Q: What does PBEsol give for O6 Pb1 Sr2 Ti1 (space group P4mm)?
A: The elastic constant C33 is 58.85 GPa and the elastic constant C44 is 47.98 GPa.

Task: estimate the rev-vdW-DF2 result for Ba1 O2 Sn1 (space group P4mm).
Answer: elastic constant C33 46.46 GPa, elastic constant C44 35.63 GPa and Poisson's ratio (Hill average) 0.301

Task: estimate the PBE result for CuAu-type NaBi.
Answer: elastic constant C33 47.60 GPa, elastic constant C44 10.73 GPa, Poisson's ratio (Hill average) 0.279, longitudinal speed of sound in a polycrystal 2.724 km/s, transverse speed of sound in a polycrystal 1.508 km/s and elastic Debye temperature 162.6 K
Measurements on NaBi (P4/mmm) find a Debye temperature of 140 K (tetragonal, calorimetric, low-temperature heat capacity).

Task: estimate the optB88-vdW result for AlBAs2 (space group R3m).
Answer: elastic constant C33 213.1 GPa, elastic constant C44 51.07 GPa, Poisson's ratio (Hill average) 0.218, Vickers hardness (empirical estimate) 8.704 GPa, longitudinal speed of sound in a polycrystal 6.250 km/s and transverse speed of sound in a polycrystal 3.754 km/s